Simulation summary

| Formula | Symmetry | Case | experiment | Method | Result |
|---|---|---|---|---|---|
| AuMn intermetallic | Pm-3m | at the lattice parameters of VMn | unstrained AuMn (CsCl type, tetragonally distorted at room temperature, P4/mmm): ordered moment 4.6 μB (for Mn, extrapolated to 0 K) | r²SCAN | average DOS within approximately ±0.2 eV of the Fermi level 0.574 states/eV per atom; avg. Fermi velocity vF 6.505 10⁵ m/s; spin polarization near EF -55.39 %; max. atomic spin moment ms 3.538 μ_B |
| scandium aluminum oxide ScAlO3 | Pm-3m | - | ScAlO3 (Pnma): bulk modulus 218 GPa (isothermal equation of state from diffraction to 5.2 GPa) | rigid-ion Morse (force field) | K0 186 GPa |
| scandium lead boride ScPb3B3 | R3m | - | - | PBEsol | volume per atom 22.7 Å³ per atom |
| HfZrTiN3 | Imm2 | - | - | PBE+rVV10L | average DOS within approximately ±0.2 eV of the Fermi level 0.398 states/eV per atom |